Calculated properties

1. TiRe (Cmmm): PBEsol density of electronic states g(E) within roughly 0.2 eV on either side of the Fermi level 0.994 states/eV per atom, average band velocity magnitude at EF 4.474 10⁵ m/s
2. hexagonal Ag1 Mg14 Sb1 (P-6m2), neutral Mg-site vacancy (VMg) (next to 2 Ag and 10 Mg), periodic cell with 32 atoms: r2SCAN average outward displacement of the defect's nearest neighbors -0.070 angstrom, greatest distance moved by any host atom 0.287 angstrom
3. S1 Se1 W1, 2D sheet: LDA (remark: doubtful) ionization potential 5.5 eV
4. tetragonal O3 W1 (P4/nmm): r2SCAN (remark: doubtful) c 3.949 angstrom; vs expt.: a = 5.303, c = 3.935 Å (diffraction)
5. wurtzite GaAs (P63mc): HSE06@PBE calculated energy gap 1.2 eV; vs expt.: GaAs (cubic, F-43m): band gap = 1.4 eV (298 K)
6. Hf1 Se2, 2D sheet: vdW-DF-cx ionization potential 5.7 eV
7. hexagonal ordered Si₀.₅Ge₀.₅ (P-6m2), In replacing Si (InSi), 1 out of 18: RPBE (remark: doubtful: it includes the strain energy of another functional's geometry) substitutional energy 0.9 eV
8. rhombohedral C1 Hg1 O1 Sn1 (R3m), neutral Hg-site vacancy (VHg), 64 atoms per supercell, pure elements as reference: r2SCAN+D3(BJ) (remark: doubtful: it includes the strain energy of another functional's geometry) formation enthalpy 2.5 eV
9. rhombohedral Al1 La2 Pt3 (R-3m): PW91 (remark: doubtful: it includes the strain energy of another functional's geometry) formation energy referenced to the Fd-3m phases of LaAl₂ and LaPt₂ -130.1 meV atom⁻¹
10. rhombohedral ordered Ge₁.₅Si₁.₅N₄ (R-3m), neutral Ge-site vacancy (VGe) (4-fold site), periodic cell with 28 atoms: PBE maximum site-projected spin moment 0.212 μ_B
11. ordered NiGe₀.₅Si₀.₅, (001)-oriented film, about 12 Å thick, orientation given in the ordered crystal's axes, with hafnium in place of the outermost germanium: PBE workfunction 3.4 eV
12. trigonal C1 Ge1 (P3m1), neutral C-site vacancy (VC) (site 3 of 5), periodic cell with 30 atoms: PBEsol calculated max. energy gap near EF 0.537 eV, calculated occupied-unoccupied gap 0.000 eV